Computed values

MgP2 in Pna21 | DFT (PBEsol) (remark: doubtful: two programs disagree under PBEsol) | volume 22.9 Å³/atom
Hf<sub>4</sub>MoNb in Cmmm | r2SCAN+D3(BJ)-ATM | volume 20.1 Å³/atom
CMo2 in P-3m1, +1.5% biaxial strain in the (10-10) plane | r2SCAN meta-GGA | volume 12.7 Å³/atom
CdGa<sub>6</sub>W<sub>3</sub>Zn<sub>2</sub> in Fmmm | PET-OMAD-S (machine-learned potential) | volume 15.0 Å³/atom
BaP<sub>4</sub>Pd<sub>2</sub> in I4/mmm | r2SCAN-L | volume 20.2 Å³/atom
CuS in P63mc, -2.4% biaxial strain in the (0001) plane | r2SCAN+D3(BJ)-ATM | volume 16.7 Å³/atom; vs measured: unstrained CuS (P63/mmc): volume = 17.01 Å³/atom (diffraction)
BaSn<sub>16</sub>Sr<sub>7</sub> in Pm | DFT (PBEsol) | volume 31.0 Å³/atom
Ge<sub>4</sub>Pb<sub>3</sub>Si in Amm2 | HSE06 hybrid DFT | volume 28.9 Å³/atom
AlCu<sub>2</sub>Rh in F-43m | HSE06 hybrid DFT | volume 12.7 Å³/atom
AsGa<sub>2</sub>Sb in P-4m2 | r2SCAN meta-GGA | volume 25.7 Å³/atom
TaTiVSi6 in Fmm2 | vdW-DF | volume 14.6 Å³/atom
BInTi<sub>2</sub>Zr in P4/mmm | PET-OMat-S (machine-learned potential) | volume 17.7 Å³/atom
Ge<sub>5</sub>N<sub>8</sub>Sn in F-43m | r2SCAN meta-GGA | volume 10.5 Å³/atom
CaClO in C2/m | r2SCAN meta-GGA | volume 20.3 Å³/atom
Sc<sub>2</sub>Sn in I4/mmm | HISS | volume 23.2 Å³/atom
Pt<sub>2</sub>Te in P6<sub>3</sub>/mmc | HSE06 hybrid DFT | volume 19.2 Å³/atom
NbLiCu4 in F-43m | PET-OMat-S (machine-learned potential) | volume 13.4 Å³/atom
pyrochlore Lu2Ti2O7 in Fd-3m | PET-OMat-S (machine-learned potential) | volume 11.5 Å³/atom
aluminum monoselenide (AlSe) in Pnnm | DFT (PBEsol) | volume 26.1 Å³/atom
Nb<sub>2</sub>PtTa<sub>2</sub> in Cm | HSE06 hybrid DFT | volume 17.2 Å³/atom
Al<sub>2</sub>Ga<sub>2</sub>PSb<sub>3</sub> in Cmm2 | r2SCAN meta-GGA | volume 26.7 Å³/atom
Al<sub>2</sub>In<sub>2</sub>NSb<sub>3</sub> in P3m1 | HSE06 hybrid DFT | volume 26.9 Å³/atom
HfLaNbO<sub>6</sub> in P-31c, -1% (0001) biaxial strain | r2SCAN+D3(BJ)-ATM | volume 14.1 Å³/atom
Mg4NiGa in I422 | DFT (PBEsol) | volume 18.0 Å³/atom